Calculated properties

Within r2SCAN meta-GGA, LiScC [F-43m] (+2% uniaxial strain along [111]) is found to have a lattice constant a of 5.332 Å, a density of 2.801 g/cm³, a mean distance to the nearest neighbour of 2.294 Å, a shortest distance from Li to its first shell of neighbours of 2.291 Å, a longest distance from Li to its first shell of neighbours of 2.361 Å and a mean transverse strain of -0.608 %.

Within HSE06 hybrid DFT, BiSeO [I4/mmm] (at 2 GPa) is found to have a lattice constant a of 3.953 Å, a lattice constant c of 15.35 Å, a density of 8.418 g/cm³, a mean distance to the nearest neighbour of 2.333 Å, a shortest distance from Se to its first shell of neighbours of 2.322 Å and a longest distance from Se to its first shell of neighbours of 2.322 Å.

Within r2SCAN meta-GGA, monoclinic GaAl₂N₂P [Cm, No. 8] is found to have a lattice constant a of 11.12 Å, a lattice constant b of 3.359 Å, a lattice constant c of 4.735 Å, a density of 3.771 g/cm³, a mean distance to the nearest neighbour of 1.981 Å and a β of the conventional cell of 114.5 °.

monoclinic Rb₂GeF₂Cl₄ [C2/m, No. 12] was studied in HSE06 hybrid DFT, where its lattice constant a equals 11.79 Å, its lattice constant b equals 7.092 Å, its lattice constant c equals 7.077 Å, its density equals 2.917 g/cm³, its mean distance to the nearest neighbour equals 2.285 Å and its β of the conventional cell equals 125.5 °.

Within r2SCAN meta-GGA, InGa5As3Sb3 [P3m1] (+0.8% biaxial strain in the (0001) plane) is found to have a lattice constant a of 4.266 Å, a lattice constant c of 20.63 Å, a density of 5.381 g/cm³, a mean distance to the nearest neighbour of 2.560 Å, a shortest distance from In to its first shell of neighbours of 2.629 Å and a longest distance from In to its first shell of neighbours of 2.647 Å.

monoclinic SnSiSSe₃ [Cm, No. 8] was studied in r²SCAN+D3(BJ), where its lattice constant a equals 6.247 Å, its lattice constant b equals 3.608 Å, its lattice constant c equals 12.28 Å, its density equals 4.990 g/cm³, its mean distance to the nearest neighbour equals 2.547 Å and its mean distance from Si to its 6 nearest neighbours equals 2.506 Å.

orthorhombic MgLuAlO₄ [Imma, No. 74] (uniaxial strain ∥ [010]: +2%) was studied in r2SCAN meta-GGA, where its lattice constant a equals 5.962 Å, its lattice constant b equals 6.400 Å, its lattice constant c equals 8.529 Å, its density equals 5.925 g/cm³, its mean distance to the nearest neighbour equals 1.987 Å and its shortest distance from Al to its first shell of neighbours equals 1.919 Å.

orthorhombic MgHg₄STe₄ [Imm2, No. 44] was studied in r2SCAN meta-GGA, where its lattice constant a equals 4.547 Å, its lattice constant b equals 4.568 Å, its lattice constant c equals 31.58 Å, its density equals 6.933 g/cm³ and its mean distance to the nearest neighbour equals 2.741 Å.

Within r2SCAN meta-GGA, tetragonal Ba₂Sb [I4/mmm, No. 139] (uniaxial strain ∥ [110]: -1.5%) is found to have a lattice constant a of 5.210 Å, a lattice constant c of 19.08 Å, a density of 5.084 g/cm³, a mean distance to the nearest neighbour of 3.581 Å, a shortest distance from Ba to its first shell of neighbours of 3.548 Å and a longest distance from Ba to its first shell of neighbours of 3.819 Å. As measured, unstrained Ba2Sb (La2Sb type, I4/mmm) has a = 5.22, c = 18.46 Å (X-ray diffraction) and a density of 5.23 g/cm³ (X-ray diffraction).

Within r2SCAN meta-GGA, tetragonal CdPd₅As [P4/mmm, No. 123] is found to have a lattice constant a of 4.008 Å, a lattice constant c of 7.031 Å, a density of 10.58 g/cm³ and a mean distance to the nearest neighbour of 2.589 Å. Measurements on it find a = 3.976, c = 6.987 Å (powder XRD).

trigonal GeS [P3m1, No. 156] was studied in r²SCAN+rVV10, where its lattice constant a equals 3.465 Å, its lattice constant c equals 4.532 Å, its density equals 3.688 g/cm³ and its mean distance to the nearest neighbour equals 2.413 Å. In the lab, GeS (amorphous) shows a density of 3.31 g/cm³ (red-brown form, specific gravity).

Within HSE06 hybrid DFT, tetragonal ScGaAlN₃ [I4mm, No. 107] is found to have a lattice constant a of 3.050 Å, a lattice constant c of 12.61 Å, a density of 5.199 g/cm³, a mean distance to the nearest neighbour of 2.024 Å, a shortest distance from Sc to its first shell of neighbours of 2.158 Å and a longest distance from Sc to its first shell of neighbours of 2.199 Å.

hexagonal Cr₂AlB [P6₃/mmc, No. 194] was studied in r2SCAN meta-GGA, where its lattice constant a equals 2.869 Å, its lattice constant c equals 12.61 Å, its density equals 5.237 g/cm³, its mean distance to the nearest neighbour equals 2.156 Å, its shortest distance from Cr to its first shell of neighbours equals 2.002 Å and its longest distance from Cr to its first shell of neighbours equals 2.002 Å.

trigonal Mg₂Al₂S₃Te₂ [P3̄m1, No. 164] was studied in HSE06+D3, where its lattice constant a equals 3.929 Å, its lattice constant c equals 16.12 Å, its density equals 3.498 g/cm³, its mean distance to the nearest neighbour equals 2.419 Å, its shortest distance from Al to its first shell of neighbours equals 2.163 Å and its longest distance from Al to its first shell of neighbours equals 2.163 Å.

tetragonal Ti₄MoCu₃ [P4/mmm, No. 123] was studied in GGA-PBEsol, where its lattice constant a equals 3.113 Å, its density equals 6.896 g/cm³ and its mean distance to the nearest neighbour equals 2.647 Å.

Within r2SCAN meta-GGA, rhombohedral KAlSbH [R3m, No. 160] (ε_biax = +1% in the (0001) plane) is found to have a lattice constant a of 4.403 Å, a lattice constant c of 18.98 Å, a density of 2.952 g/cm³, a mean distance to the nearest neighbour of 2.200 Å, a shortest distance from K to its first shell of neighbours of 2.794 Å and a longest distance from K to its first shell of neighbours of 2.794 Å.

Within r2SCAN meta-GGA, rhombohedral ScInAl₂N₄ [R3̄m, No. 166] (at 5 GPa) is found to have a lattice constant a of 3.036 Å, a lattice constant c of 29.87 Å, a density of 5.635 g/cm³, a mean distance to the nearest neighbour of 2.112 Å, a shortest distance from Al to its first shell of neighbours of 2.068 Å and a longest distance from Al to its first shell of neighbours of 2.078 Å.

CdHgSTe [Pmm2] was studied in r2SCAN meta-GGA, where its lattice constant a equals 4.436 Å, its lattice constant b equals 4.439 Å, its lattice constant c equals 12.25 Å, its density equals 6.506 g/cm³, its mean distance to the nearest neighbour equals 2.670 Å and its shortest distance from Cd to its first shell of neighbours equals 2.570 Å.

Within r²SCAN+D3(BJ), Ga7AlS8 [P3m1] (+1% uniaxial strain along [11-20]) is found to have a lattice constant a of 3.578 Å, a lattice constant c of 31.07 Å, a density of 3.696 g/cm³, a mean distance to the nearest neighbour of 2.323 Å, a shortest distance from S to its first shell of neighbours of 2.306 Å and a longest distance from S to its first shell of neighbours of 2.336 Å.

Within r2SCAN meta-GGA, GeSiO4 [Cmmm] (at 16 GPa) is found to have a lattice constant a of 5.932 Å, a lattice constant b of 5.987 Å, a lattice constant c of 2.746 Å, a density of 5.610 g/cm³, a mean distance to the nearest neighbour of 1.772 Å and a shortest distance from Ge to its first shell of neighbours of 1.834 Å.

Within r2SCAN meta-GGA, K2NiF4-type K₂ZnF₄ is found to have a lattice constant a of 4.048 Å, a lattice constant c of 13.05 Å, a density of 3.408 g/cm³ and a mean distance to the nearest neighbour of 2.191 Å. When it is measured, a = 4.056, c = 13.11 Å (298 K, powder X-ray diffraction).

Ag2O3 [Fdd2] (+1.5% uniaxial strain along [001]) was studied in HSE06 hybrid DFT, where its lattice constant a equals 10.40 Å, its lattice constant b equals 12.69 Å, its lattice constant c equals 3.876 Å, its density equals 6.851 g/cm³, its mean distance to the nearest neighbour equals 1.958 Å and its shortest distance from Ag to its first shell of neighbours equals 1.936 Å. In the lab, Ag2O3 (Fdd2) shows a = 10.49, b = 12.869, c = 3.664 Å (diffraction, on the paper's own axes). In the lab, unstrained Ag2O3 (Fdd2) shows a density of 7.084 g/cm³.

Within HSE06 hybrid DFT, tetragonal RbSrAs [P4/nmm, No. 129] is found to have a lattice constant a of 5.463 Å, a lattice constant c of 8.011 Å, a density of 3.445 g/cm³ and a mean distance to the nearest neighbour of 3.226 Å.

Within r2SCAN meta-GGA, rhombohedral InAl₆N₇ [R3m, No. 160] is found to have a lattice constant a of 3.146 Å, a lattice constant c of 54.44 Å, a density of 4.000 g/cm³, a mean distance to the nearest neighbour of 1.898 Å, a shortest distance from Al to its first shell of neighbours of 1.856 Å and a longest distance from Al to its first shell of neighbours of 1.920 Å.

V5Mo [P-3m1] (+1.2% biaxial strain in the (0001) plane) was studied in r2SCAN meta-GGA, where its lattice constant a equals 4.303 Å, its lattice constant c equals 5.109 Å, its density equals 7.106 g/cm³, its mean distance to the nearest neighbour equals 2.512 Å, its shortest distance from V to its first shell of neighbours equals 2.491 Å and its longest distance from V to its first shell of neighbours equals 3.052 Å.

monoclinic Cu₂InAlO₄ [P2/m, No. 10] was studied in r2SCAN meta-GGA, where its lattice constant a equals 5.406 Å, its lattice constant b equals 3.059 Å, its lattice constant c equals 5.988 Å, its density equals 5.869 g/cm³, its mean distance to the nearest neighbour equals 1.891 Å and its β of the conventional cell equals 108.0 °.

Within r2SCAN meta-GGA, RhCu2Ga [P4/mmm] (+1% uniaxial strain along [110]) is found to have a lattice constant a of 3.614 Å, a lattice constant c of 3.891 Å, a density of 9.794 g/cm³, a mean distance to the nearest neighbour of 2.541 Å, a shortest distance from Cu to its first shell of neighbours of 2.541 Å and a longest distance from Cu to its first shell of neighbours of 2.655 Å.

trigonal SnGeSi [P3̄m1, No. 164] (ε_biax = +4.5% in the (0001) plane) was studied in r2SCAN meta-GGA, where its lattice constant a equals 4.348 Å, its lattice constant c equals 10.08 Å, its density equals 4.416 g/cm³, its mean distance to the nearest neighbour equals 2.492 Å, its shortest distance from Si to its first shell of neighbours equals 2.407 Å and its longest distance from Si to its first shell of neighbours equals 2.595 Å.

Within r²SCAN+D3(BJ), orthorhombic SiSe₂ [Ibam, No. 72] (at 6 GPa) is found to have a lattice constant a of 5.524 Å, a lattice constant b of 8.612 Å, a lattice constant c of 5.652 Å, a density of 4.595 g/cm³ and a mean distance to the nearest neighbour of 2.257 Å. Experimentally, SiSe2 (phase not stated) at ambient pressure has a density of 3.665 g/cm³.

Within r2SCAN meta-GGA, chalcopyrite AgAlS2 [I-42d] is found to have a lattice constant a of 5.723 Å, a lattice constant c of 10.34 Å, a density of 3.903 g/cm³, a mean distance to the nearest neighbour of 2.333 Å, a shortest distance from Ag to its first shell of neighbours of 2.564 Å and a longest distance from Ag to its first shell of neighbours of 2.564 Å. When it is measured, a = 5.695, c = 10.26 Å (chalcopyrite) and the density is 3.94 g/cm³ (chalcopyrite).

tetragonal SrRu₂SiP [I4mm, No. 107] was studied in r2SCAN meta-GGA, where its lattice constant a equals 4.140 Å, its lattice constant c equals 10.52 Å, its density equals 6.426 g/cm³ and its mean distance to the nearest neighbour equals 2.524 Å.

monoclinic AlIn₃P₃Sb [Pm, No. 6] (uniaxial strain ∥ [100]: -2.4%) was studied in r2SCAN meta-GGA, where its lattice constant a equals 5.802 Å, its lattice constant b equals 4.232 Å, its lattice constant c equals 8.530 Å, its density equals 4.647 g/cm³, its mean distance to the nearest neighbour equals 2.503 Å and its shortest distance from In to its first shell of neighbours equals 2.549 Å.